NpLa2TlO8 in P2/m by HSE => calculated band gap 2.60 eV
C11H9CuIN3O in P-1 by HSE => calculated band gap 2.67 eV
CsAgZnS2 in Cmme by r²SCAN+rVV10 => calculated band gap 2.63 eV [experiment: band gap = 2.12 eV (UV-vis diffuse reflectance)]
Ta2CoMg2O8 in C2/c by HSE => calculated band gap 4.34 eV
Fe6TbGe6 in Cmcm by r²SCAN (remark: 4f levels left out) => calculated band gap 0.00 eV
CaCuGeO4·H2O in P21/c by HSE => calculated band gap 4.17 eV
RhTlK2F6 in Fm-3m by HSE => calculated band gap 4.23 eV
C6H14O2S2 in P-1 by r²SCAN+rVV10 => calculated band gap 4.52 eV